First-principles data

Q: What does DFT-r2SCAN give for Nb₃Ge₅ (P2₁/c)?
A: The ΔHf is -0.31 eV per atom.

Task: estimate the r2SCAN+rVV10 result for Ca₂SnS₄ (Fddd).
Answer: total magnetic moment per atom 0.00 μB/atom

Task: estimate the DFT-HSE06 result for YZnAsO (P4/nmm).
Answer: calculated Eg 1.80 eV
When it is measured, the band gap is 1.9 eV (optical).

Task: estimate the DFT-HSE06 result for TlFeTe₂ (P2₁/c).
Answer: volume per atom 34.6 Å^3/atom

Task: estimate the DFT-r2SCAN result for DyFeO₃ (R3c).
Answer: ΔHf -2.79 eV per atom
Measurements on DyFeO3 (Pnma) find a formation enthalpy of -1379 kJ/mol (compiled experimental thermochemistry).

Task: estimate the r2SCAN+U result for MgFeVO₄ (Imma).
Answer: ΔHf -2.33 eV per atom

Q: What does DFT-HSE06 give for La₂CuTiO₆ (C2/c)?
A: The ΔHf is -2.90 eV per atom.

Task: estimate the DFT-r2SCAN result for CoRh2 (P63/mmc).
Answer: ΔHf 0.01 eV per atom